orthorhombic AgCNS [Pnnm] by r2SCAN meta-GGA → cell parameter a 6.941 Å, lattice constant b 11.26 Å, unit-cell edge length c 4.148 Å; vs measured: a = 7.043, b = 11.219, c = 4.083 Å (diffraction, on the paper's own axes)
ordered Ba0.5Sr0.25Ca0.25 [P4mm], neutral barium self-interstitial, 32-atom cell, from the pure elements by DFT (PBEsol) → formation enthalpy 1.50 eV
(10-10)-oriented BaMnP2Se8 surface [P-3], 10.5 Å film by WC → highest spin magnetic moment among all atomic sites 3.206 μ_B
Ti6Rh7Al16 [Fm-3m], copper substitutional on rhodium (site 1 of 2), 1 in 7 by BEEF-vdW → average DOS within approximately ±0.4 eV of the Fermi level 0.465 states/eV per atom
CuAg3Bi2O6 [Pc] by DFT (PBEsol) → average electron effective mass 1.69 m₀
AgCu9 [P4/mmm] by PET-OMAD-S (machine-learned potential) → lowest zone-center optical phonon frequency (negative if imaginary) 54.50 cm^-1
ScRh6Ga5 [C2/m], zinc substitutional on gallium (site 3 of 3), 1 in 15 by r2SCAN meta-GGA → average DOS within approximately ±0.4 eV of the Fermi level 0.300 states/eV per atom
(010)-oriented Hf2N2O surface [P2_1/m], 3.4 Å film by HISS → calculated lowest direct band-gap energy E_dir 3.886 eV